Simulation summary

γ-indium monoselenide, uniaxial strain ∥ [1-100]: -2%
functional: r2SCAN+D3(BJ)
E(ε) − E(0): 2.239 meV/atom
axial stress under uniaxial loading (tensile positive): -1.207 GPa

Be2CdZnSe2S2 (C2, No. 5)
functional: HSE
electron effective mass: 0.22 mₑ

MgHfGa2 (P4/mmm, No. 123)
functional: MS2
volume per atom: 17.4 Å³ per atom

Ba4SiGeS4Se4 (Pm), -1.5% uniaxial strain along [010]
functional: GGA-PBEsol
theoretical band gap: 1.96 eV

chalcostibite copper antimony disulfide (Pnma, No. 62)
functional: TASK
theoretical Eg^dir: 1.385 eV
lab value: smallest direct gap = 1.45 eV (powder, diffuse reflectance)

γ-molybdenum monocarbide, under biaxial strain of -1% in the (0001) plane
functional: GGA-PBEsol
remark: without LO-TO splitting
maximum zone-center phonon frequency (no LO-TO splitting): 626 cm⁻¹

ScBr3 (scandium bromide) (Pm-3m, No. 221)
functional: r²SCAN
theoretical band gap: 2.26 eV
lab value: ScBr3 (R-3): optical gap = 3.5 eV (p to d band edge, approximate, optical absorption)

Na2H2I3Br (Fmm2, No. 42)
functional: BLYP
remark: doubtful
hole effective mass (harmonic mean over directions): 0.727 mₑ

Mg3Pb3Se5Te (P3m1), on the lattice of Mg3Cd3Se5Te
functional: PET-OMAD-S (machine-learned potential)
lowest zone-centre optic mode frequency (negative when imaginary): -31.55 cm⁻¹

phi-AgIn2 (I4/mcm, No. 140), at 1 GPa
functional: HISS
volume per atom: 22.1 Å³ per atom
lab value: AgIn2 (I4/mcm) at ambient pressure: volume = 22.17 Å³/atom (diffraction)

Zn2LaS3 (P-3m1, No. 164)
functional: HSE
remark: without LO-TO splitting
maximum zone-center phonon frequency (no LO-TO splitting): 300 cm⁻¹

Al3GaC2O2 (Fmm2, No. 42), uniaxial strain ∥ [010]: +0.8%
functional: GGA-PBEsol
E(ε) − E(0): 0.477 meV/atom
axial stress under uniaxial loading (tensile positive): 1.666 GPa

In2GaAlP3As (Cm, No. 8), keeping the In2GaAlP3Sb lattice
functional: r²SCAN
average nearest-neighbour interatomic distance: 2.491 Å
average nearest-neighbor distance at the 4-coordinate As site: 2.575 Å

Mn2CdHgS3Se (Pm, No. 6), keeping the Zn2CdHgS3Se lattice
functional: SCAN0
total magnetic moment per atom: 1.25 μB per atom

CdIn2SiN4 (I-42m, No. 121)
functional: PET-OMat-S (machine-learned potential)
C44: 93.94 GPa
Poisson's ratio (Voigt–Reuss–Hill average): 0.296
longitudinal acoustic velocity (polycrystalline average): 5.975 km s⁻¹
S-wave velocity of the polycrystalline material: 3.216 km s⁻¹
Debye temperature derived from elastic moduli: 443.0 K

In2PAs (Pmn21, No. 31)
functional: HSE
theoretical Eg^dir: 0.830 eV

Co4P4Se3S (R3, No. 146)
functional: PET-OMat-S+D3(BJ) (machine-learned potential)
volume per atom: 13.8 Å³ per atom

HfZrRu2Bi2 (P-4m2, No. 115)
functional: GGA-PBEsol
E_f: -0.25 eV atom⁻¹

FeAlH6 (R-3, No. 148)
functional: RPA@PBEsol
remark: doubtful: it includes the strain energy of another functional's geometry
E_f: 0.26 eV atom⁻¹

VNbWP3 (R3, No. 146)
functional: LAK
D(E) averaged from about 0.4 eV below to about 0.4 eV above EF: 0.436 states/eV per atom

ScIn2AlN4 (Cmmm, No. 65), at 6 GPa
functional: MACE-MPA-0 (machine-learned potential)
volume per atom: 11.2 Å³ per atom

TiMoS2Se2 (P-6m2, No. 187)
functional: rSCAN
D(E) averaged from about 0.2 eV below to about 0.2 eV above EF: 0.420 states/eV per atom

Ru2Rh4InGa5 (I4/mmm, No. 139)
functional: HISS
volume per atom: 13.7 Å³ per atom

Zr4Ti4Si3Ge (I4mm, No. 107)
functional: PBEsol+DMFT
long-time d-shell moment in the paramagnet (maximum over sites): 0.305 Bohr magnetons
largest unscreened (instantaneous) d-shell local moment: 1.659 Bohr magnetons
mass enhancement m*/m: 1.260

ZrRuPdSi2 (I-4m2, No. 119)
functional: HISS
theoretical band gap: 0.00 eV

Ba2IrO4 (I4/mmm, No. 139), +3.6% shear, axes [100] and [001]
functional: WC
D(E) averaged from about 0.2 eV below to about 0.2 eV above EF: 0.537 states/eV per atom

Be8SeO7 (P3m1)
functional: DD-r2SCANH
theoretical band gap: 7.09 eV

Cs2P2SO5 (Imm2, No. 44)
functional: GGA-PBEsol
volume per atom: 23.4 Å³ per atom

HgI2 (mercuric iodide) (Cmc21, No. 36), at 1 GPa
functional: PBEsol+D3(BJ)
remark: doubtful; without LO-TO splitting
maximum zone-center phonon frequency (no LO-TO splitting): 141 cm⁻¹
lab value: HgI2 (red, P42/nmc) at ambient pressure: highest zone-centre phonon = 144 cm⁻¹ (single crystal, B1g mode; some weaker modes not observed, Raman)

PbZrO3 (lead zirconate) (R-3c, No. 167), keeping the BaZrO3 lattice
functional: HSE
remark: doubtful: two programs disagree under PBEsol
theoretical band gap: 3.78 eV

TlInTi2O7 (C2, No. 5)
functional: GGA-PBEsol
low-frequency dielectric constant: 16.0

Mn3HgTe4 (Pm, No. 6)
functional: SevenNet-l3i5 (machine-learned potential)
remark: not the ground state
volume per atom: 33.7 Å³ per atom